orthorhombic YMn6Ga6 (Immm, #71) by DFT (PBE) => largest on-site spin moment 2.120 Bohr magnetons
Li$_{2}$Ni$_{3}$TeO$_{8}$ (R-3m, #166) by PBE+U => largest on-site spin moment 1.510 Bohr magnetons
Rb$_{2}$AgTiF$_{6}$ (Fm-3m, #225) by HSE06 hybrid DFT => largest on-site spin moment 0.929 Bohr magnetons
CsRb$_{3}$Co$_{2}$O$_{4}$ (P-1, #2) by PBE+U => largest on-site spin moment 2.500 Bohr magnetons
Bi$_{2}$FeAlO$_{6}$ (R-3, #148), ε$_{biax}$ = +1% in the (0001) plane by r2SCAN meta-GGA => largest on-site spin moment 4.114 Bohr magnetons
MoCo$_{2}$As$_{12}$ (C2/c, #15) by DFT (PBE) => largest on-site spin moment 0.000 Bohr magnetons
K14MnNiO9 (P3) by r2SCAN meta-GGA => largest on-site spin moment 4.390 Bohr magnetons
EuZnAlP$_{2}$ (P2$_{1}$/m, #11), +2.25% strain along the [010] axis, no transverse cell relaxation by DFT (PBE) => largest on-site spin moment 6.549 Bohr magnetons, σ (uniaxial, tension positive) 2.264 GPa
CdFeBr4, sheet by HSE06 hybrid DFT => largest on-site spin moment 3.625 Bohr magnetons
CsLi$_{2}$FeO$_{3}$ (Pmmn, #59) by r2SCAN meta-GGA => largest on-site spin moment 3.910 Bohr magnetons
FeCl$_{2}$ (Pnn2, #34) by optB88-vdW => largest on-site spin moment 3.480 Bohr magnetons [experiment: FeCl2 (R-3m): ordered moment 4.2 μB (for Fe, 4.2 K)]
CrGaO$_{3}$ (R32, #155) by PBE+U => largest on-site spin moment 2.716 Bohr magnetons
La2FeScO6 (P4/mmm) by DFT (PBE) (remark: doubtful) => largest on-site spin moment 2.209 Bohr magnetons
Rb$_{2}$AgFeF$_{6}$ (I4/mmm, #139) by r2SCAN meta-GGA => largest on-site spin moment 4.250 Bohr magnetons
CdMnTe$_{2}$ (I-42d, #122) by RPBE => largest on-site spin moment 4.067 Bohr magnetons
VWSe5 (Pmn21), at 2.5 GPa by r2SCAN meta-GGA => largest on-site spin moment 1.080 Bohr magnetons
NaCoZr$_{2}$F$_{11}$ (C2/m, #12), uniaxial strain ε = +1% along [010] by DFT (PBEsol) => largest on-site spin moment 2.564 Bohr magnetons, σ (uniaxial, tension positive) 1.250 GPa
MnPS$_{3}$ (C2/m, #12), uniaxial strain ε = +2.25% along [010] by r²SCAN+rVV10 => largest on-site spin moment 4.386 Bohr magnetons, strain-induced change in total energy 3.048 meV per atom, σ (uniaxial, tension positive) 2.115 GPa [experiment: unstrained MnPS3 (monoclinic layered, antiferromagnetic, C2/m): ordered moment 4.43 μB (for Mn, neutron powder diffraction)]
NaBa$_{3}$VO$_{6}$ (R-3c, #167) by PBE+U => largest on-site spin moment 0.000 Bohr magnetons
CdCl2-type NiI2 (R-3m) by vdW-DF2 (remark: not the ground state) => largest on-site spin moment 1.306 Bohr magnetons [experiment: ordered moment 1.6 μB (for Ni, at 4.2 K)]
K$_{2}$MgCrF$_{6}$ (I4/mmm, #139), at 10 gigapascals by r2SCAN meta-GGA => largest on-site spin moment 3.747 Bohr magnetons
Ag$_{2}$ZnNiF$_{7}$ (Imma, #74) by r2SCAN meta-GGA => largest on-site spin moment 1.810 Bohr magnetons
CrBr$_{2}$ (C2/m, #12), at 3 gigapascals by DFT-LDA (remark: not the ground state; doubtful: it relaxed to a cell whose proportions differ from the given one's by over 8%) => largest on-site spin moment 3.996 Bohr magnetons
LiFeI4, sheet by PW91 => largest on-site spin moment 3.283 Bohr magnetons